Calculated properties

Calculations on MoNi₆In [P4/mmm, no. 123] with PBEsol (remark: without LO-TO splitting) yield a maximum zone-center phonon frequency (no LO-TO splitting) of 277 cm-1.

With HSE06, we obtain for KGaSe₂ [I4̄2d, no. 122] an average volume per atom of 29.3 Å^3/atom.

With r2SCAN, we obtain for ordered PtTeSe₀.₅S₀.₅ [Pm, no. 6] an average of the 6 shortest interatomic distances from the Pt site of 2.591 Å.

Calculations on Sc₂PbTiO₆ [R3, no. 146] (+1.2% biaxial strain in the (0001) plane) with r2SCAN yield an energy relative to the unstrained structure of 3.614 meV per atom and a mean in-plane stress (negative in compression) of 3.844 GPa.

With PBEsol, we obtain for ReRh₂ [Cmcm, no. 63] (+2% biaxial strain in the (010) plane, other dimensions held) a N(E) within ~0.2 eV of E_F of 0.673 states/eV per atom, an energy relative to the unstrained structure of 26.65 meV per atom and a mean in-plane stress (negative in compression) of 14.69 GPa.

With PET-OMAD-S (machine-learned potential), we obtain for CdScS₂ [R3̄m, no. 166] a bulk modulus of 61 GPa.

Calculations on strontium zinc oxysulfide [P6₃mc, no. 186] with r2SCAN yield a ΔE_f of -2.07 eV atom⁻¹.

With HSE12s, we obtain for rutile VO2 [P42/mnm] (at 10 GPa) a net magnetic moment μ of 0.33 μB per atom.

With MS-PBEl, we obtain for NiAl₂ [Immm, no. 71] a ΔE_f of -0.40 eV atom⁻¹.

With PBEsol, we obtain for La₃AlO [Pm3̄m, no. 221] (remark: without LO-TO splitting) a maximum zone-center phonon frequency (no LO-TO splitting) of 370 cm-1.

Calculations on Sc₂GaN₃ [I4/mmm, no. 139] (+2% biaxial strain in the (001) plane) with PBEsol yield an average volume per atom of 10.9 Å^3/atom.

Calculations on CuAl2 [P21/m] with LDA yield a N(E) within ~0.2 eV of E_F of 0.277 states/eV per atom.

With LDA, we obtain for CuGaTeS [Cc, no. 9] a direction-averaged hole mass m_h (harmonic mean) of 0.209 m_0, a G_Hill of 33.86 GPa, a VRH Young's modulus of 88.22 GPa, a highest Γ-point phonon frequency of the simulation cell of 334.2 cm-1, a Hill-averaged Poisson ratio of 0.303 and an isotropic aggregate V_P of 4.628 km s⁻¹.

With HSE12s, we obtain for Ni2GeO4 [Fd-3m] (at 8 GPa) an average volume per atom of 9.5 Å^3/atom.

Calculations on RbAu₂PSe₄ [I222, no. 23] (at 1.5 GPa) with r2SCAN (remark: without LO-TO splitting) yield a maximum zone-center phonon frequency (no LO-TO splitting) of 424 cm-1.

With PBEsol, we obtain for Ca₆SeSTe₄ [C2/m, no. 12] (on the lattice of Sr6SeSTe4) a static dielectric constant of 20.8.

With PBEsol, we obtain for defect chalcopyrite ZnGa2Se4 [I-4] an elastic modulus C44 of 36.36 GPa, a highest Γ-point phonon frequency of the simulation cell of 253.8 cm-1, a Hill-averaged Poisson ratio of 0.245, an isotropic aggregate V_P of 3.853 km s⁻¹, an isotropic aggregate V_S of 2.238 km s⁻¹ and a Debye temperature from elastic constants of 258.0 K.

Calculations on PbCd₂ZnSe₄ [Pm, no. 6] (+1.2% biaxial strain in the (001) plane) with r2SCAN yield a theoretical minimum direct band gap of 1.613 eV.

Calculations on Cs₂Cd₂SnTe₄ [C2/m, no. 12] with MS0 yield a ΔE_f of -0.69 eV atom⁻¹.

With PBEsol, we obtain for WSn₂ [I4/mcm, no. 140] an average volume per atom of 20.4 Å^3/atom.

Calculations on CsRbK4Te2H2 [I4/mmm] (-4.5% uniaxial strain along [110]) with M08-SO yield a theoretical minimum direct band gap of 4.605 eV.

Calculations on Ti₂VB₆ [P6/mmm, no. 191] with LDA yield an average volume per atom of 8.0 Å^3/atom.

Calculations on BePbZn₂S₄ [I4̄2m, no. 121] with DD-PBE0 yield a theoretical bandgap of 1.88 eV.

With PBEsol, we obtain for CaMg₂Sb₂ [P3̄m1, no. 164] (+2% biaxial strain in the (0001) plane) a frequency of the lowest Γ-point optical mode (negative values denote imaginary frequencies) of 74.70 cm-1, a mean κ_lat (T = 300 K) of 4.311 W/mK, a κ_L (⊥ c, 300 K) of 4.393 W/mK, a phonon thermal conductivity along the c-axis at room temperature of 4.146 W/mK and a directionally averaged lattice thermal conductivity at room temperature without isotope scattering of 4.359 W/mK. As measured, unstrained CaMg2Sb2 (P-3m1) has a thermal conductivity of 4.55 W/(m K) (polycrystal, 295 K, laser flash).

Calculations on Y₂Fe₂CSi₂ [C2/m, no. 12] (at 6 GPa) with LDA yield a N(E) within ~0.2 eV of E_F of 0.457 states/eV per atom.

With PBEsol, we obtain for CuHf₂Sb₃ [P4̄m2, no. 115] a theoretical bandgap of 0.00 eV.

Calculations on Sc₂IrAg [P4/mmm, no. 123] with MS2 yield a N(E) within ~0.2 eV of E_F of 0.568 states/eV per atom and an average v_F of 4.119 10⁵ m/s.

Calculations on Sc₂PdZn [P4/mmm, no. 123] with r2SCAN yield an average volume per atom of 18.1 Å^3/atom.

Calculations on lithium aluminum diselenide [P4̄m2, no. 115] with r2SCAN+rVV10 yield a ΔE_f of -1.08 eV atom⁻¹.

Calculations on In [Cmcm] with BEEF-vdW yield a theoretical bandgap of 0.00 eV. As measured, In (I4/mmm) has a band gap of 0 eV (a metal, no gap).

With HISS, we obtain for Mg₃Sc₄Ti [P4/mmm, no. 123] a N(E) within ~0.2 eV of E_F of 0.530 states/eV per atom.

Calculations on ordered Sc₀.₂₅Al₀.₇₅N [R3m, no. 160] (+1.5% biaxial strain in the (0001) plane) with r2SCAN yield a relative change in the (0001) interplanar spacing of -0.635 %.